Calculated properties

Co3ErSi2 in #74 | r2SCAN | density 8.46 g/cc | energy relative to competing phases 15 meV per atom | density of states at the Fermi level 0.28 per eV per atom
Au5Rb in #191 | r2SCAN | mean atomic volume 22.0 Å^3/atom; vs experiment: volume = 21.29 Å³/atom (diffraction)
KNa2NiGe3 in Cmcm | r2SCAN+rVV10 | net spin moment 0.00 μB per atom
potassium tetraperoxotantalate(V) in #121, compare: mixture | RPBE against the same mixture | energy above the competing-phase mixture (RPBE) 95 meV per atom
Cs3Ge3BrCl8 in #8 | r2SCAN+rVV10 | mean atomic volume 31.2 Å^3/atom
Os2YbP2 in #139 | r2SCAN | density 13.00 g/cc | energy relative to competing phases -50 meV per atom | E_coh 5.82 eV atom⁻¹ | density of states at the Fermi level 0.46 per eV per atom
tetragonal AgI in P4/nmm | HSE06 | calculated smallest direct band-gap energy Eg,dir 2.43 eV; vs experiment: AgI (P63mc): band gap = 2.8 eV
Be2NiCo2B in #164 | r2SCAN | net spin moment 0.00 μB per atom
vacancy-ordered double perovskite Cs2TeCl6 in Fm-3m, gap: HSE06, wavelength: 589, thickness: 500 | r2SCAN+rVV10 with independent particles and HSE06's gap, at 589 nm | optical constant n at 589 nm 2.09 | refractive-index anisotropy at 589 nm 0.000
KSnCl3 in R-3 | the Bethe-Salpeter equation (on r2SCAN's bands) | BSE binding energy of the lowest singlet exciton 1.083 eV | first bright exciton energy above S1 362 meV | total oscillator strength per unit volume of the lowest-energy bright exciton 0.90 per nm³ | polarization-maximized oscillator strength of the lowest bright excitonic transition 2.7 per nm³ | exciton singlet–triplet splitting 640.2 meV
Li2HgSn in I4/mmm | LDA | net spin moment 0.00 μB per atom
GaNi3Te2 in #194 | r2SCAN+rVV10 | ωp (maximum over directions) 4.79 eV | in-plane averaged ωp 4.79 eV
CrKSe2 in #166 | r2SCAN (remark: the magnetic order is undecided) | largest atomic magnetic moment 3.01 μ_B | μ_0M_s 0.37 T | FM stabilisation energy against the most favourable competing order 0.0 meV per magnetic atom; vs experiment: saturation moment per atom = 0.6825 μB (in a saturating field, 2 K, vibrating-sample magnetometry)
LuLiS2 in #141 | r2SCAN | shear modulus G 44.4 GPa | modulus of elasticity in tension 107 GPa
indium(II) telluride in #160 | HSE06 | calculated smallest direct band-gap energy Eg,dir 1.38 eV | density 5.12 g/cc; vs experiment: InTe (I4/mcm): band gap = 0.22 eV (polycrystal, optical absorption), density = 6.29 g/cm³ (298 K)
SrRa2Cl6 in #139 | r2SCAN+rVV10 | mean atomic volume 32.5 Å^3/atom
IOCl in #4 | r2SCAN+rVV10 | principal EFG component Vzz at I -185.17 10²¹ V/m² | iodine quadrupole asymmetry parameter 0.15 | highest ν_NQR(¹²⁷I) 920.1 MHz
Sn4In in #65 | r2SCAN | net spin moment 0.00 μB per atom
Hf4PdH2 in I4/mmm | PBEsol | net spin moment 0.00 μB per atom
KCdAs in P4/nmm | r2SCAN+rVV10 | effective hole mass mh* along the direction of largest mass 43.37 m₀ | splitting between the top two valence bands at the VBM 0.00 eV | minimum interband spacing to the next-higher band over near-edge electron states 0.26 eV | smallest separation ΔE_min to the next band for near-edge hole states 0.00 eV | larger of the average electron and hole effective masses 0.50 m₀ | e–h directional contrast 6.6
Sn3I8Cl12 in #5 | r2SCAN+rVV10 | net spin moment 0.00 μB per atom
CeBaN2 in #194 | r2SCAN | K0 114 GPa
RbIBrCl in P21/m | r2SCAN+rVV10 | net spin moment 0.00 μB per atom
ZnGaON in Pmn21 | r2SCAN | high-frequency relative permittivity 4.81